{"compound": "Pd₄Se", "space_group": "#114", "system": "+1% biaxial strain parallel to (001), zero out-of-plane strain", "method": "LAK", "DOS near EF (about ±0.2 eV) [states/eV per atom]": 0.470}
{"compound": "yttrium orthotantalate (YTaO₄)", "space_group": "#115", "measured": "YTaO4 (C2/c): optical gap = 5.0 eV (single crystal, absorption edge from Tauc plots of polarized transmittance)", "method": "DFT-HSE06", "calculated Eg^dir [eV]": 4.262}